DFT results

With EV93, we obtain for InNbO$_8$P$_2$ [No. 12] (under 9 GPa pressure) an E$_{onset}$ (α = 10 μm⁻¹) of 1.167 eV, an optical constant n at 193 nm of 1.725 and a k (193 nm) of 0.779.

Calculations on AlAu$_2$InO$_4$ [No. 166] (lattice parameters set to Au$_2$AlGaO$_4$ values) with r2SCAN meta-GGA yield a second-order elastic constant C$_{33}$ of 623.8 GPa, a second-order elastic constant C$_{44}$ of 5.95 GPa and a Hill-averaged Poisson ratio of 0.422.

With r2SCAN+SOC, we obtain for 1T-PdSe2 [P-3m1] (+1.2% shear strain between [0001] and [1-100]) a density of states N(E) averaged over approximately E$_F$ ± 0.2 eV of 0.376 states/eV per atom, a mean magnitude of the group velocity on the Fermi surface of 4.931 10⁵ m/s, a strain energy of 0.149 meV/atom and a τ of 0.190 GPa.

With MACE-MPA-0 (machine-learned potential), we obtain for Co$_2$GeNb$_2$Si [No. 26] a volume per atom of 13.9 A^3/atom.

With DFT-LDA, we obtain for AlPSe [P21/m] a CBM effective mass of 0.33 m0.

With HSE12s, we obtain for Ba$_6$GeO$_2$Si [No. 121] (uniaxially strained by -1.5% along [110]) a calculated minimum direct band gap of 0.194 eV.

Calculations on O$_6$TaYZr [No. 163] with DFT (PBEsol) yield a minimum optical phonon frequency ω$_{min}$ at the Γ point (imaginary modes negative) of 61.83 cm-1, a mean high-frequency relative permittivity of 4.671, a zero-frequency electronic refractive index (directional average) of 2.161 and an extraordinary minus ordinary refractive index of -0.252.

With r2SCAN meta-GGA, we obtain for Cu$_4$PtRh$_3$ [No. 10] (under 4 GPa pressure) a volume per atom of 12.8 A^3/atom.

With PET-OMat-S (machine-learned potential), we obtain for BiLa$_2$Te [No. 67] a formation energy of -1.34 eV/atom.

Calculations on AlGaNSb [No. 10] with r2SCAN meta-GGA yield a calculated E$_g$ of 0.00 eV.

Calculations on FeCo9Pt2 [P3m1] with EAM (force field) yield a minimum optical phonon frequency ω$_{min}$ at the Γ point (imaginary modes negative) of 27.70 cm-1.

With r2SCAN meta-GGA, we obtain for Ru$_6$Si$_5$Ti [No. 65] (uniaxially strained by -0.5% along [010]) a density of states N(E) averaged over approximately E$_F$ ± 0.4 eV of 0.166 states/eV per atom, a strain energy of 0.305 meV/atom and a uniaxial normal stress (compression negative) of -1.498 GPa.

With r2SCAN meta-GGA, we obtain for MgPbSnTe$_3$ [No. 156] (uniaxially strained by +3% along [0001]) a volume per atom of 31.6 A^3/atom.

Calculations on Cd3HgS2Se2 [R3m] with SevenNet-0 (machine-learned potential) yield a volume per atom of 28.3 A^3/atom.

Calculations on Ge$_2$LaPdPt [No. 119] with HSE06 hybrid DFT yield a calculated E$_g$ of 0.00 eV.

With r2SCAN meta-GGA, we obtain for BiHfSc [No. 129] a formation energy of -0.49 eV/atom.

With BEEF-vdW, we obtain for Co$_2$Ni$_3$Pd$_3$ [No. 10] a density of states N(E) averaged over approximately E$_F$ ± 0.2 eV of 1.124 states/eV per atom, an electron spin polarization in an energy window around E$_F$ of -73.36 % and a largest local magnetic moment (spin contribution) of 1.849 μ_B.

With DFT (PBEsol), we obtain for Al$_2$InN$_4$Y [No. 156] (-3% isotropic strain within the (0001) plane) (remark: without LO-TO splitting) a highest Γ-point phonon frequency of 797 cm-1.

With r2SCAN+D3(BJ)-ATM, we obtain for C$_{10}$H$_8$N$_2$S [No. 2] (under 3 GPa pressure) a volume per atom of 8.7 A^3/atom. In the lab, C10H8N2S (P-1) at ambient pressure shows a volume of 10.49 Å³/atom (120 K, diffraction).

With r2SCAN meta-GGA, we obtain for Ag$_2$As$_2$AuK$_3$ [No. 12] (+2.4% isotropic strain within the (001) plane) a volume per atom of 28.4 A^3/atom.

Calculations on AgAuCu$_3$In [No. 156] with r2SCAN meta-GGA yield a volumetric mass density of 11.27 g/cm3, an average nearest-neighbor distance of 2.663 Å, a unit-cell edge length a of 4.393 Å, a c lattice constant of 5.380 Å and an avg. NN distance at the Ag site (14 neighbors) of 2.866 Å.

Calculations on NbRuCo4 [F-43m] (+0.75% biaxial strain in the (111) plane) with DFT (PBEsol) yield a unit-cell edge length a of 6.600 Å, a volumetric mass density of 9.928 g/cm3, an average nearest-neighbor distance of 2.450 Å, a distance from cobalt to the closest atom in its first coordination shell of 2.315 Å, a longest center-to-vertex distance in the Co coordination polyhedron of 2.356 Å and a strain component in the direction normal to (111) of -0.625 %.

With DFT (PBEsol), we obtain for Au6Si [R-3] a calculated E$_g$ of 0.00 eV.

With r2SCAN-L, we obtain for Pt$_2$SiZn [No. 11] (remark: doubtful: it includes the strain energy of another functional's geometry) a formation energy of -0.54 eV/atom.